Simulation summary

According to DFT (r2SCAN), Pb3Ge3Si2 (Pmm2) (on the lattice of Sn3Ge3Si2) has a density of states within about 0.2 eV of the Fermi level of 0.140 states/eV per atom.

At the HSEsol level, Mo2Ru3Ni (P-6m2) shows a volume of 13.5 Å³ per atom.

According to r2SCAN+D3(BJ)-ATM, Ga2Al2B3As7 (I-4m2) has a formation energy of -0.15 eV per atom.

According to rev-vdW-DF2, GaAl3AsSb3 (Amm2) (P = 2 GPa) has a theoretical band gap of 0.00 eV.

At the DFT (r2SCAN) level, CaAgAsO4 (I-4) shows a mean electron effective mass of 0.50 electron masses.

According to PET-OMat-S (machine-learned potential), Sr2AuN (R-3m) has a shear modulus (Hill average) of 21.25 GPa, a Young's modulus (Hill average) of 54.39 GPa, an elastic constant C11 of 69.08 GPa, an elastic constant C12 of 25.20 GPa, an elastic constant C13 of 28.06 GPa and an elastic constant C33 of 69.92 GPa.

According to PBEsol+SOC, VCu2 (P6/mmm) has a density of states within about 0.2 eV of the Fermi level of 0.401 states/eV per atom.

At the DFT (LDA) level, Tl2Se (P-3m1) (in the In2Se lattice) shows a density of states within about 0.2 eV of the Fermi level of 0.204 states/eV per atom.

According to DFT (r2SCAN), MoAl3 (P4/mmm) has a volume of 15.5 Å³ per atom. As measured, MoAl3 (Cm) has a volume of 15.11 Å³/atom (diffraction).

At the r2SCAN-L level, Ta2SiP (P4mm) shows a formation energy of -0.40 eV per atom.

At the hybrid DFT (HSE06) level, Ta4Nb7Mo (I4/mmm) shows a formation energy of -0.02 eV per atom.

According to vdW-DF-C09, GeSe (I4/m) has a volume of 27.8 Å³ per atom. As measured, GeSe (Pnma) has a volume of 22.57 Å³/atom (diffraction).

At the DFT (r2SCAN) level, MoWNb2S4Se4 (Pmm2) (remark: doubtful: it includes the strain energy of another functional's geometry) shows an energy of mixing from MoNbS2Se2 and WNbS2Se2 in the P-6m2 structure of -1.487 meV/atom.

At the PET-OMat-S (machine-learned potential) level, SrLa2Se3 (P-3m1) shows a formation energy of -2.00 eV per atom.

At the DFT-PBEsol level, CaLaAgSeTe2 (Cmcm) shows a volume of 28.1 Å³ per atom.

According to DFT (r2SCAN), CdSnO3 (Pnma) (remark: without LO-TO splitting) has a highest zone-center phonon frequency of 713 cm⁻¹.

According to DFT (LDA), Pd2P (Fm-3m) has a volume of 14.7 Å³ per atom.

According to GFN1-xTB (tight binding), rhombohedral graphite (C) (R-3m) (-1% uniaxial strain along [11-20]) has a lowest optical phonon at the zone centre (negative if imaginary) of 759.6 cm⁻¹.

At the HSEsol level, Ta2GaC MAX phase (P63/mmc) (+2.4% uniaxial strain along [1-100]) shows a theoretical band gap of 0.00 eV.

According to PET-OMat-S (machine-learned potential), Sn3PbS3Se (Cm) (remark: doubtful: the cell and its end members may not have kept one structure) has an energy of mixing from Pb4S3Se and Sn4S3Se in the C2/m structure of 0.673 meV/atom.

According to GAM, Pb2Sn2SeSTe2 (P2/m) (remark: doubtful) has a hole mass (harmonic mean over directions) of 0.095 m_e.

At the hybrid DFT (HSE06) level, gamma-TaNO ((001)-plane biaxial strain: -0.8%) shows a theoretical band gap of 3.42 eV. As measured, unstrained TaNO (C2/m) has a band gap of 2.03 eV (powder, optical).

At the r2SCAN+rVV10 level, TlIn3F4 (I4mm) shows a volume of 19.1 Å³ per atom.

According to SCAN+rVV10, CaCd2ZnS4 (R3m) (remark: doubtful: the cell isn't fully relaxed) has a mean electron effective mass of 0.19 electron masses.

According to SevenNet-0 (machine-learned potential), PtCdAg2 (P-6m2) has a lowest optical phonon at the zone centre (negative if imaginary) of 29.25 cm⁻¹.

At the PBEsol+D3(BJ) level, BaMgAl3 (I-4m2) shows a density of states within about 0.2 eV of the Fermi level of 0.346 states/eV per atom.

At the DFT (r2SCAN) level, BiAsO4 (I4_1/a) shows a lattice constant a of 5.096 Å, a lattice constant c of 11.70 Å, a density of 7.605 g/cm³ and a mean distance to the nearest neighbour of 1.821 Å. In the lab, it shows a = 5.085, c = 11.69 Å (X-ray powder diffraction) and a density of 7.64 g/cm³ (tetrarooseveltite, scheelite type, from X-ray cell).

According to SevenNet-0 (machine-learned potential), CsLu2F7 (Cmmm) has a volume of 17.0 Å³ per atom.

At the BEEF-vdW level, TaRuAgNi (Pmmm) shows a theoretical band gap of 0.00 eV.

According to hybrid DFT (HSE06), CaPt2GaSi (I4mm) (remark: without LO-TO splitting) has a highest zone-center phonon frequency of 384 cm⁻¹.

According to vdW-DF2, příbramite (CuSbSe2) (Pnma) (remark: doubtful: it includes the strain energy of another functional's geometry) has a formation energy of -0.15 eV per atom. As measured, it has a formation enthalpy of -98.5 kJ/mol (298 K, EMF).

According to PBE0, Ba2CdTe2F2 (P-4m2) (in the Ba2ZnTe2F2 lattice) has a lowest optical phonon at the zone centre (negative if imaginary) of 51.93 cm⁻¹.